Computed values

Formula & Space group & Method & Atomic volume [Å^3/atom] & expt. \\
\hline
MnAl2VS5 (manganese aluminum vanadium sulfide) & Pm & r²SCAN & 20 & - \\
La12Cu5Si3BSe12S16 & P1 & rev-vdW-DF2 & 23 & - \\
Pd4Ru5O12 & P2/m & r²SCAN & 11 & - \\
Y2NbO5 (yttrium niobium oxide) & Pnma & r²SCAN & 14 & - \\
Y-V-Co compound YV5Co3 & P3m1 & r²SCAN & 15 & - \\
BaIn2Ge2As2 & Cmcm & r2SCAN+rVV10 & 28 & - \\
Mo10O27 (molybdenum oxide) & P2/m & r2SCAN+U & 16 & - \\
Ta3MoFe8 & R3m & r²SCAN & 13 & - \\
CTeO5 & P21/c & r2SCAN+rVV10 & 15 & - \\
Sc-Ni-Ag-Bi compound ScNiAg3Bi3 & P3m1 & r2SCAN+rVV10 & 23 & - \\
Mn-Fe-Ga compound Mn2FeGa & Cmcm & r²SCAN & 13 & - \\
FeTe (iron telluride) & P2/c & r²SCAN & 27 & FeTe (P63/mmc): volume 17.67 Å³/atom (diffraction) \\
Cu2Mg2O3 (copper magnesium oxide) & P-4m2 & r²SCAN & 10 & - \\
SrCdInBi2 & R-3m & r²SCAN & 35 & - \\
LuNbO3 (lutetium niobium oxide) & P21 & r²SCAN & 12 & - \\
CuGa2PN4 & I-42m & r²SCAN & 10 & - \\